At the MACE-MPA-0 (machine-learned potential) level, ZrTi3O8 (C222) shows a volume of 12.6 Å³ per atom. According to r2SCAN meta-GGA, a neutral vacancy on the Ge sublattice (V_Ge) in GeSi3 (P3m1, trigonal) (36-atom supercell at -1.5% equibiaxial strain parallel to (0001), Si-rich growth conditions) (remark: doubtful: it includes the strain energy of another functional's geometry) has a formation energy of 3.97 eV. Experiment gives NbC (Fm-3m) a work function of 4.1 eV. At the DFT (PBE) level, a (001) slab of rock salt NbC (4.5 Å thick film) shows a work function of 3.38 eV. According to HSE06 hybrid DFT, Y2LuScO6 (R3) has a calculated band gap of 6.24 eV. At the DFT (PBEsol) level, a (110) slab of Ba-Ca compound BaCa (Pm-3m, cubic) (16.4 Å thick film) shows a work function of 2.53 eV. According to HSE06@PBE, a (010) slab of Mg3Se2S (Cmc2_1, orthorhombic) (3.6 Å thick film) has an electron affinity of 2.69 eV. At the r2SCAN meta-GGA level, AlGaIn2As3P (Cm, monoclinic) (remark: doubtful: it includes the strain energy of another functional's geometry) shows an energy of mixing from In2GaAlAs4 and In2GaAlP4 in the Cm structure of 5.155 meV/atom. According to DFT (PBEsol), a substitutional Ge impurity at the Ga site (Ge_Ga) in a sheet of GaInSeTe (1 in every 9 substituted) (remark: doubtful) has a work function of 4.57 eV. At the PBE+D3(BJ) level, the (110) surface of LiGaO2 (P4/mmm) (8.5 Å film) shows an ionization potential of 5.74 eV. According to DFT (PBEsol), a (11-20) slab of PbCdSSe (R3m, rhombohedral) (8.2 Å thick film) has an electron affinity of 3.68 eV. At the WC level, TiV2MoSi8 (Pmm2) shows a density of states within about 0.4 eV of the Fermi level of 0.513 states/eV per atom. According to DFT-LDA, a 2D slab of hafnium titanium sulfide (Hf2TiS6) (C2/m, monoclinic) (2 layers thick) has a calculated smallest direct gap of 0.507 eV.